{"compound": "HfTi2B6", "space_group": "P6/mmm", "method": "HSE06", "theoretical band gap [eV]": 0.0}
{"compound": "CaCu4P2", "space_group": "R-3m", "system": "+0.5% biaxial strain in the (0001) plane", "method": "HSE06", "remark": "without LO-TO splitting", "top zone-centre optical mode [cm⁻¹]": 288}
{"compound": "Al5N2P3", "space_group": "R3m", "system": "-1.6% uniaxial strain along [11-20]", "method": "PBEsol", "strain energy Es [meV atom⁻¹]": 1.709, "σ (uniaxial, tension positive) [GPa]": -2.215}
{"compound": "ordered AlP0.8Sb0.2", "space_group": "R3m", "method": "HSE06", "theoretical band gap [eV]": 0.6}
{"compound": "Sn3TeS2Se3", "space_group": "P3m1", "method": "r2SCAN+rVV10", "a-axis lattice constant [Å]": 3.807, "cell length c [Å]": 18.77, "density [g/cm3]": 5.531, "average nearest-neighbor distance [Å]": 2.699}
{"compound": "Mo4Al", "space_group": "I4/m", "method": "r2SCAN", "density of states within about 0.2 eV of the Fermi energy [states/eV per atom]": 0.530, "direction-averaged ωp [eV]": 4.009, "in-plane Drude plasma frequency [eV]": 3.913, "c-axis unscreened plasma energy [eV]": 4.195, "bulk resistivity × MFP, directional mean [10⁻¹⁶ Ω m²]": 13.47, "basal-plane resistivity scaling figure of merit (ρ0λ) [10⁻¹⁶ Ω m²]": 13.57}
{"compound": "Nb3Pd", "space_group": "Pm-3n", "system": "on the lattice of V3Pd", "method": "PBEsol", "lowest optical phonon frequency at Γ (imaginary shown as negative) [cm⁻¹]": 102.4}
{"compound": "K2PbGeBr6", "space_group": "R3", "system": "at 1.5 GPa", "method": "HSE06", "a-axis lattice constant [Å]": 7.823, "cell length c [Å]": 19.09, "density [g/cm3]": 4.124, "average nearest-neighbor distance [Å]": 2.877, "minimum distance from Pb to its nearest neighbors [Å]": 2.969, "maximum distance from Pb to its first-shell neighbors [Å]": 2.977}
{"compound": "ordered PbS0.2Se0.4Te0.4", "space_group": "R3m", "method": "HSE06", "theoretical band gap [eV]": 0.8}
{"compound": "PtPdAl2", "space_group": "Fm-3m", "method": "MS2", "remark": "doubtful: it includes the strain energy of another functional's geometry", "enthalpy of formation [eV atom⁻¹]": -0.9}
{"compound": "TaNb2Mn3Co3Ga3", "space_group": "Imm2", "method": "PBEsol", "average volume per atom [A^3/atom]": 13}
{"compound": "ordered Mg0.25Cd0.25Hg0.5S", "space_group": "Cm", "method": "PBEsol", "average volume per atom [A^3/atom]": 24}
{"compound": "MoIr2Si2", "space_group": "P-3m1", "method": "PBEsol", "basal-plane resistivity scaling figure of merit (ρ0λ) [10⁻¹⁶ Ω m²]": 7.832, "product of resistivity and electron mean free path along the c direction [10⁻¹⁶ Ω m²]": 10.60, "Poisson's ratio νH in the Hill approximation": 0.364, "speed of sound (longitudinal, polycrystalline) [km/s]": 5.188, "polycrystalline transverse sound velocity [km/s]": 2.396, "Debye temperature from elastic constants [K]": 329.0}
{"compound": "Sc5Co4Pd", "space_group": "P4/mmm", "method": "LDA", "density of states within about 0.2 eV of the Fermi energy [states/eV per atom]": 0.545}
{"compound": "HfZrGe2", "space_group": "R-3m", "method": "PBEsol", "Debye temperature from elastic constants [K]": 295.9}
{"compound": "Fe2Pd2Al", "space_group": "R-3m", "method": "EAM (force field)", "lowest optical phonon frequency at Γ (imaginary shown as negative) [cm⁻¹]": 133.9}
{"compound": "wurtzite CdSe", "system": "+1.5% uniaxial strain along [11-20]", "method": "r2SCAN", "remark": "without LO-TO splitting", "top zone-centre optical mode [cm⁻¹]": 183}
{"compound": "ordered Au3Ta0.5Nb0.5S4", "space_group": "P-4m2", "method": "PBEsol", "remark": "doubtful", "static dielectric constant ε0": 8}
{"compound": "ordered GaP0.5Sb0.5", "space_group": "R3m", "system": "+2.4% biaxial strain in the (0001) plane", "method": "optB88-vdW", "average volume per atom [A^3/atom]": 26}
{"compound": "FeRhPt4", "space_group": "Amm2", "method": "r2SCAN", "theoretical band gap [eV]": 0.0}
{"compound": "AgZnGa6", "space_group": "P4/mmm", "method": "HSE06", "density of states within about 0.2 eV of the Fermi energy [states/eV per atom]": 0.295}
{"compound": "Lu2SnN", "space_group": "R-3m", "method": "BEEF-vdW", "enthalpy of formation [eV atom⁻¹]": -1.1}
{"compound": "ordered MgSiP0.5Sb0.5As", "space_group": "C2", "system": "+3% biaxial strain in the (001) plane, other dimensions held", "method": "PBEsol", "strain energy Es [meV atom⁻¹]": 17.94, "mean biaxial stress (tension positive) [GPa]": 3.757}
{"compound": "GaScAl2N4", "space_group": "Cm", "method": "PBEsol", "average volume per atom [A^3/atom]": 9}
{"compound": "Zr3SSe3Te2", "space_group": "P3m1", "method": "r2SCAN+D3(BJ)", "average volume per atom [A^3/atom]": 27}
{"compound": "palmierite (K2PbS2O8)", "experiment": "volume = 14.00 Å³/atom (diffraction)", "method": "r2SCAN+rVV10", "average volume per atom [A^3/atom]": 14}
{"compound": "ordered WS1.5Te0.5", "space_group": "P3m1", "system": "+1% uniaxial strain along [11-20]", "method": "r2SCAN+D3(BJ)", "a-axis lattice constant [Å]": 3.254, "cell length c [Å]": 12.82, "density [g/cm3]": 8.308, "average nearest-neighbor distance [Å]": 2.461, "minimum distance from S to its nearest neighbors [Å]": 2.404, "maximum distance from S to its first-shell neighbors [Å]": 2.431}
{"compound": "D019 Fe3Ga", "space_group": "P63/mmc", "system": "-0.8% uniaxial strain along [0001]", "method": "HSE06", "remark": "doubtful", "strain energy Es [meV atom⁻¹]": 0.625, "σ (uniaxial, tension positive) [GPa]": -2.264}
{"compound": "Au5InF8", "space_group": "I-4m2", "method": "PBEsol", "remark": "without LO-TO splitting", "top zone-centre optical mode [cm⁻¹]": 456}
{"compound": "W2TiMoSi4", "space_group": "Pm", "method": "r2SCAN", "enthalpy of formation [eV atom⁻¹]": -0.3}
{"compound": "TiNiCu", "space_group": "I4mm", "method": "r2SCAN", "basal-plane resistivity scaling figure of merit (ρ0λ) [10⁻¹⁶ Ω m²]": 12.41, "product of resistivity and electron mean free path along the c direction [10⁻¹⁶ Ω m²]": 19.41}
{"compound": "Sn3SeS5", "space_group": "P3m1", "method": "GLLB-SC", "theoretical band gap [eV]": 1.7}